KCo2S3 (Cmcm); r2SCAN; largest atom-resolved magnetic moment 2.11 μB; net magnetization 0.00 T; abs((N_↑ − N_↓)/(N_↑ + N_↓)) at EF 0.0 %; energy of the lowest non-ferromagnetic order relative to the ferromagnetic state -94.3 meV per magnetic atom
NaMn₂HO₂ (Cc, no. 9); a test of r2SCAN's magnetic order (no splitting calculated); HSE06 mean altermagnetic band splitting 0.000 eV
V₅MoGe₂B (Amm2, no. 38); r2SCAN; formation energy per atom -0.42 eV atom⁻¹
BaCdZnP2 (P3m1); r2SCAN+rVV10; calculated VBM–CBM gap 0.94 eV
Rb₃RuO₄ (I4̄2m, no. 121); r2SCAN; magnetic moment 0.00 μB/atom
CsLu5Se8 (C2/m); HSE06; calculated smallest direct band-gap energy Eg,dir 2.56 eV
MnFeBr₄ (P2₁2₁2, no. 18), element: Fe; r2SCAN+U+V; average linear-response Hubbard U (r2SCAN) 5.02 eV; mean linear-response V (metal–ligand, r2SCAN) -0.03 eV
TiNbO₂ (R3̄m, no. 166); r2SCAN; formation energy per atom -2.48 eV atom⁻¹
Fe2BO4 (Pnma); r2SCAN; largest atom-resolved magnetic moment 3.67 μB; net magnetization 0.00 T; abs((N_↑ − N_↓)/(N_↑ + N_↓)) at EF 0.0 %; energy of the lowest non-ferromagnetic order relative to the ferromagnetic state -83 meV per magnetic atom
Rb2LuInBr6 (P21/c); r2SCAN+rVV10; formation energy per atom -1.79 eV atom⁻¹
BiTeF (R3̄m, no. 166); r2SCAN+D4; ρ_calc 7.34 g/cm3; signed distance to the hull of all other phases (positive above) 75 meV/atom
Rb₉K₂₈Cl₃₇ (P4̄m2, no. 115); r2SCAN+rVV10; ρ_calc 2.04 g/cm3; signed distance to the hull of all other phases (positive above) 50 meV/atom; E_coh 3.34 eV atom⁻¹
Cs₂PtBr₆ (P3̄m1, no. 164); r2SCAN+rVV10; magnetic moment 0.00 μB/atom
Mn₂VS₃ (P6₃/mcm, no. 193); r2SCAN+rVV10; ρ_calc 4.32 g/cm3; signed distance to the hull of all other phases (positive above) 11 meV/atom; E_coh 4.68 eV atom⁻¹
Ba2MnPuO6 (Fm-3m); r2SCAN+U; largest atom-resolved magnetic moment 3.85 μB; net magnetization 0.56 T; energy of the lowest non-ferromagnetic order relative to the ferromagnetic state 52 meV per magnetic atom
Ca₂TiReO₆ (P2₁/c, no. 14); r2SCAN; average volume per atom 11.4 Å³/atom
CuZnGeO4 (Pccm); r2SCAN; current spin polarization P (maximized over direction) 0.0 %; maximum altermagnetic splitting ΔE_max 0.00 eV; average altermagnetic spin splitting 0.000 eV; energy of the lowest non-altermagnetic order relative to the lowest altermagnetic order -0.6 meV per magnetic atom
ThHfBr₈ (C2, no. 5); r2SCAN+rVV10; average volume per atom 32.6 Å³/atom
BaSrPb (Pnma, no. 62); r2SCAN; average volume per atom 42.4 Å³/atom
BaRh₆Sb₄ (I4mm, no. 107); r2SCAN; ρ_calc 9.16 g/cm3; E_coh 4.46 eV atom⁻¹; Fermi-level density of states 0.81 per eV per atom
CrSnF₄ (R3, no. 146); PBE; magnetic moment 0.67 μB/atom
CrF₂ (P4₂/mnm, no. 136); r2SCAN; formation energy per atom -2.66 eV atom⁻¹; vs measured: CrF2 (monoclinic, P21/c): formation enthalpy = -775.3 kJ/mol (298 K)
NaPt₂S₃ (R3̄m, no. 166); r2SCAN+rVV10; average volume per atom 20.1 Å³/atom
TaIr₃ (P6₃/mmc, no. 194), no spin; PBE; average volume per atom 15.1 Å³/atom; vs measured: TaIr3 (Pm-3m): volume = 14.70 Å³/atom (diffraction)
V7O5 (I4/mmm); r2SCAN; formation energy per atom -1.84 eV atom⁻¹
SrZrN₂ (R3̄m, no. 166); r2SCAN+rVV10; calculated V(dE_g/dV) 1.40 eV; bandgap shift per unit pressure -8.4 meV per GPa; calculated change in the minimum direct gap per unit volumetric strain 1.98 eV
KTlO₂ (R3̄m, no. 166); r2SCAN; decomposition energy per O₂ released 2.74 eV per molecule; first-step weight loss due to O₂ release 5.8 %
KCuTe (P4/nmm, no. 129); r2SCAN+rVV10; calculated VBM–CBM gap 1.00 eV
NiP3 (Im-3); r2SCAN; bulk modulus 127 GPa
TaNb₂S₆ (P3̄1m, no. 162); PBE; formation energy per atom -1.04 eV atom⁻¹
Bi₂CuO₄ (Pnnm, no. 58); r2SCAN; current spin polarization P (maximized over direction) 0.0 %; maximum altermagnetic splitting ΔE_max 0.00 eV; average altermagnetic spin splitting 0.000 eV; energy of the lowest non-altermagnetic order relative to the lowest altermagnetic order -10.6 meV per magnetic atom
Ni₅Zr₃Te₆ (Cm, no. 8); r2SCAN+rVV10; average volume per atom 22.0 Å³/atom